Mg$_{5}$Se$_{2}$Te$_{3}$ in Cm, No. 8
functional: SevenNet-0 (machine-learned potential)
E$_{form}$: -1.03 eV atom⁻¹

B1 LiCl, uniaxial ε_[111] = +2%, ε$_{⊥}$ = 0
functional: hybrid DFT (HSE06)
theoretical energy band gap: 7.47 eV
measured: unstrained LiCl (Fm-3m): band gap = 9.4 eV

AgCuS in Cmcm, No. 63, +2.4% [100] uniaxial strain
functional: DFT (PBEsol)
energy difference ΔE with respect to the unstrained lattice: 2.199 meV atom⁻¹
axial stress under uniaxial loading (tensile positive): 1.753 GPa

Zr$_{2}$Ti$_{3}$N$_{5}$ in Immm, No. 71
functional: DFT (PBEsol)
cell volume per atom: 10.4 Å³/atom

Sn3Ge2Si9 in R3m
functional: DFT (PBE)
cell volume per atom: 23.7 Å³/atom

alpha-HfNBr, at p = 4 GPa
functional: PBE+D3(BJ)
ε(0): 15.0

Ti$_{2}$CN in Cmmm, No. 65
functional: DFT (r2SCAN)
lattice parameter a: 6.069 angstrom
b: 12.14 angstrom
unit-cell parameter c: 4.269 angstrom
mass density: 5.141 g/cc
avg. NN distance r$_{NN}$: 2.128 angstrom
shortest Ti nearest-neighbour distance: 2.116 angstrom

MgCd$_{2}$Zn$_{3}$O$_{6}$ in Cm, No. 8, +3.6% biaxial strain parallel to (100), zero out-of-plane strain
functional: mBJ
theoretical E$_{g}$^dir: 2.258 eV

AlB2N3 in Cmc21, +1.2% shear strain between [010] and [001]
functional: DFT (PBE)
avg. NN distance r$_{NN}$: 1.616 angstrom
shortest B nearest-neighbour distance: 1.557 angstrom
longest B bond length in the first coordination shell: 1.649 angstrom

CoP$_{2}$O$_{6}$ in P4$_{2}$/mnm, No. 136
functional: DFT (PBEsol)
largest on-site spin moment: 2.513 μB

CdHgPBr in Pmm2, +1.5% uniaxial strain along [010]
functional: rSCAN
theoretical energy band gap: 1.10 eV

BaPd2As2 in C2/m
functional: DFT (PBE)
average distance from the Pd site to its 4 nearest neighbors: 2.598 angstrom